Calculated properties

When LiTaO3 (R3c) is measured, the formation enthalpy is -1416 kJ/mol (rhombohedral, powder, 298 K, oxide melt solution calorimetry with thermochemical cycle). When ferroelectric lithium tantalate is calculated with DFT (PBEsol), the heat of formation is -2.79 eV atom⁻¹. When hexagonal InGa<sub>2</sub>N<sub>3</sub> in P6<sub>3</sub>mc, #186 is calculated with r2SCAN meta-GGA, the volume is 12.7 Å^3/atom. We ran r2SCAN meta-GGA on monoclinic Y<sub>3</sub>In<sub>4</sub>N<sub>7</sub> in C2/m, #12 and found that its electron effective mass is 0.18 mₑ. We ran vdW-DF-C09 on monoclinic In<sub>2</sub>V<sub>2</sub>O<sub>3</sub>S<sub>3</sub> in C2, #5 (+1.6% equibiaxial strain in (001)) and found that its magnetization M is 0.38 μ_B/atom. When Co4GeSi in P-6m2 is calculated with PET-OMat-S (machine-learned potential), the volume is 11.1 Å^3/atom. We ran PBE+D3(BJ) on orthorhombic Sn<sub>3</sub>ZnO<sub>4</sub> in Pmm2, #25 (-1.5% equibiaxial strain in (001)) and found that its largest O–ligand distance in the first coordination shell is 2.233 Å and its (001) out-of-plane strain is 0.534 %. We ran DFT (PBEsol) on trigonal Cd<sub>4</sub>Zn<sub>2</sub>SSe<sub>5</sub> in P3m1, #156 (-1.5% equibiaxial strain in (0001)) and found that its electron effective mass is 0.07 mₑ. When an isolated sheet of Hf<sub>2</sub>Zr<sub>2</sub>Se<sub>4</sub>Te<sub>3</sub>S (uniaxial ε = +2% along the shortest lattice translation) is calculated with rSCAN, the theoretical E<sub>g</sub>^dir is 0.329 eV. We ran r2SCAN meta-GGA on trigonal TiAgAl in P3m1, #156 and found that its lowest optical phonon frequency at Γ (imaginary shown as negative) is 69.63 cm⁻¹. We ran SevenNet-0 (machine-learned potential) on Fe3Co3Ni4 in P4mm (+1% uniaxial strain along [001]) and found that its volume is 10.9 Å^3/atom. When SnGe3SeTe3 in Cm (+1% biaxial strain in the (001) plane) is calculated with DFT (PBE) (remark: doubtful), the electron effective mass is 0.23 mₑ. We ran PBE+D3(BJ) on tetragonal sodium lanthanum sulfide (NaLaS<sub>2</sub>) in I4<sub>1</sub>/amd, #141 (initial space group I41/amd) and found that its theoretical E<sub>g</sub>^dir is 2.291 eV.